We ran r2SCAN+rVV10 on triclinic C7H9NO4S (space group P-1) and found that its band gap pressure coefficient is -169 meV/GPa, its calculated band gap volume deformation potential is 3.13 eV, its calculated direct band gap deformation potential ∂Eg,dir/∂ln V is 2.86 eV and its bulk modulus is 18.5 GPa.

We ran r2SCAN+rVV10 on tetragonal CrCu2Se4 (space group I-42m) and found that its band gap pressure coefficient is 15.6 meV/GPa, its calculated band gap volume deformation potential is -0.43 eV, its calculated direct band gap deformation potential ∂Eg,dir/∂ln V is 0.00 eV and its bulk modulus is 27.7 GPa.

We ran r2SCAN+rVV10 on monoclinic BK3S3 (space group P21/c) and found that its band gap pressure coefficient is -51.9 meV/GPa, its calculated band gap volume deformation potential is 0.98 eV, its calculated direct band gap deformation potential ∂Eg,dir/∂ln V is 0.34 eV and its bulk modulus is 18.8 GPa.

We ran r2SCAN+rVV10 on monoclinic C15H23NO (space group C2) and found that its band gap pressure coefficient is -97.6 meV/GPa, its calculated band gap volume deformation potential is 1.00 eV, its calculated direct band gap deformation potential ∂Eg,dir/∂ln V is 0.90 eV and its bulk modulus is 10.2 GPa.

We ran r2SCAN+U on monoclinic FeNa3O3 (space group Cc) and found that its band gap pressure coefficient is 39.2 meV/GPa, its calculated band gap volume deformation potential is -2.33 eV, its calculated direct band gap deformation potential ∂Eg,dir/∂ln V is -2.46 eV, its relative change in magnetic moment per unit volumetric strain, (dM/M)/(dV/V) is 0.04 and its bulk modulus is 59.5 GPa.

We ran r2SCAN meta-GGA on monoclinic BrH3Li4O3 (space group P21/m) and found that its band gap pressure coefficient is 97.6 meV/GPa, its calculated band gap volume deformation potential is -2.08 eV, its calculated direct band gap deformation potential ∂Eg,dir/∂ln V is -2.08 eV and its bulk modulus is 21.3 GPa.

We ran r2SCAN meta-GGA on monoclinic AsO5Pa (space group C2/c) and found that its band gap pressure coefficient is 24.8 meV/GPa, its calculated band gap volume deformation potential is -0.40 eV, its calculated direct band gap deformation potential ∂Eg,dir/∂ln V is -0.40 eV and its bulk modulus is 16.2 GPa.

We ran r2SCAN+rVV10 on Li2ZnI4 (space group Pnma) and found that its band gap pressure coefficient is -75.2 meV/GPa, its calculated band gap volume deformation potential is 1.39 eV, its calculated direct band gap deformation potential ∂Eg,dir/∂ln V is 1.44 eV and its bulk modulus is 18.5 GPa.

We ran r2SCAN meta-GGA on orthorhombic Ba3O6V (space group Cmc21) and found that its band gap pressure coefficient is -8.8 meV/GPa, its calculated band gap volume deformation potential is 0.43 eV, its calculated direct band gap deformation potential ∂Eg,dir/∂ln V is 0.45 eV, its relative change in magnetic moment per unit volumetric strain, (dM/M)/(dV/V) is 0.10 and its bulk modulus is 49.4 GPa.

We ran r2SCAN meta-GGA on monoclinic LiO12P4Tb (space group C2/c) (remark: 4f levels left out) and found that its band gap pressure coefficient is 60.1 meV/GPa, its calculated band gap volume deformation potential is -3.60 eV, its calculated direct band gap deformation potential ∂Eg,dir/∂ln V is -3.64 eV and its bulk modulus is 59.9 GPa.

When cubic PtSiTi (space group F-43m) is calculated with r2SCAN meta-GGA, the band gap pressure coefficient is 3.5 meV/GPa, the calculated band gap volume deformation potential is -0.63 eV, the calculated direct band gap deformation potential ∂Eg,dir/∂ln V is -2.13 eV and the bulk modulus is 180 GPa.

We ran r2SCAN meta-GGA on monoclinic CaLa2O6Pt (space group P21/c) and found that its band gap pressure coefficient is 21.3 meV/GPa, its calculated band gap volume deformation potential is -3.24 eV, its calculated direct band gap deformation potential ∂Eg,dir/∂ln V is -3.49 eV and its bulk modulus is 152 GPa.

When trigonal BaBi2O6 (space group P-31m) is calculated with r2SCAN meta-GGA, the band gap pressure coefficient is 32.0 meV/GPa, the calculated band gap volume deformation potential is -2.24 eV, the calculated direct band gap deformation potential ∂Eg,dir/∂ln V is -1.86 eV and the bulk modulus is 70.1 GPa.

When cubic BrP7Sr2 (space group P213) is calculated with r2SCAN meta-GGA, the band gap pressure coefficient is -24.5 meV/GPa, the calculated band gap volume deformation potential is 0.81 eV, the calculated direct band gap deformation potential ∂Eg,dir/∂ln V is 0.87 eV and the bulk modulus is 32.9 GPa.

When monoclinic AgO6TeZr (space group C2/c) is calculated with r2SCAN meta-GGA, the band gap pressure coefficient is 7.0 meV/GPa, the calculated band gap volume deformation potential is -0.42 eV, the calculated direct band gap deformation potential ∂Eg,dir/∂ln V is -0.84 eV, the relative change in magnetic moment per unit volumetric strain, (dM/M)/(dV/V) is 0.01 and the bulk modulus is 60.0 GPa.

We ran r2SCAN meta-GGA on SrRuO3 (space group C2/m) and found that its band gap pressure coefficient is 0.0 meV/GPa, its calculated band gap volume deformation potential is 0.00 eV, its calculated direct band gap deformation potential ∂Eg,dir/∂ln V is -0.45 eV and its bulk modulus is 130 GPa. In experiments on SrRuO3 (Pnma), the bulk modulus is 171.7 GPa (polycrystal, 97% dense, ultrasonic pulse-echo).